Calculated properties

Calculations on Pd₃₃Se₄ (space group Amm2, no. 38) with r2SCAN+rVV10 yield an enthalpy of formation of -0.06 eV per atom.
With r2SCAN meta-GGA, we obtain for Sr₂Mg₇As₆ (space group P-31m, no. 162) an atomic volume of 23.9 Å³ per atom.
Calculations on GaAlN2 (space group I-42d) with HSE06 hybrid DFT yield a calculated min. direct gap of 4.22 eV and a calculated Eg (with SOC) of 4.22 eV.
Calculations on the (110) surface plane of TaSbO₄ (space group Pna2₁, no. 33) with r2SCAN meta-GGA yield a surface energy σ of 0.86 J/m².
With r2SCAN+rVV10, we obtain for Bi5As11O23 (space group P1) a calculated min. direct gap of 2.73 eV.
Calculations on Mo₂₄Se₃₁ (space group R3, no. 146) with r2SCAN meta-GGA yield an atomic volume of 22.7 Å³ per atom.
Calculations on Ag₈Mn₇HfF₄₈ (space group P-1, no. 2) with r2SCAN+U yield an enthalpy of formation of -2.19 eV per atom.
Calculations on Rb₄SrO₂(O₂) (space group Cccm, no. 66) with HSE06 hybrid DFT yield a calculated min. direct gap of 3.11 eV, a calculated Eg (with SOC) of 3.11 eV, a crystallographic density Dx of 3.83 g/cm^3 and an energy relative to the most stable decomposition products of 46 meV per atom.
With r2SCAN meta-GGA, we obtain for Ba₈O(O₂)₇ (space group I4mm, no. 107) an elastic shear modulus of 39 GPa and a modulus of elasticity of 99 GPa.
With r2SCAN+rVV10, we obtain for Ge₉Se₂ (space group P-3m1, no. 164) an atomic volume of 23.4 Å³ per atom.
Experiment gives FeNiSb6 (alloy, Im-3) a band gap of 0.16 eV (approximate). Calculations on FeNiSb₆ (space group C2/m, no. 12) with r2SCAN meta-GGA yield a calculated energy band gap of 0.00 eV.
Calculations on the (110) surface of Cu2ZnGeO4 (space group Pc) with r2SCAN meta-GGA (remark: may be polar) yield a surface energy σ of 0.58 J/m².
Calculations on Zr₁₀Ni₄Pt₆In₆Sb₃Te (space group P1, no. 1) with r2SCAN meta-GGA yield a crystallographic density Dx of 9.34 g/cm^3, an energy relative to the most stable decomposition products of 16 meV per atom, an E_coh of 5.36 eV per atom and a DOS at the Fermi level of 0.42 per eV per atom.
Calculations on the (100) surface plane of InGaAs₂ (space group Pmc2₁, no. 26) with r2SCAN meta-GGA yield a surface energy σ of 0.53 J/m².
With r2SCAN+rVV10, we obtain for TiTa₂Si₆ (space group P6₂22, no. 180) a bulk modulus B of 185 GPa.
With r2SCAN+U, we obtain for CrTi₂₃O₄₈ (space group Pmmm, no. 47) an O vacancy formation energy E_vac at the surface of 0.75 eV.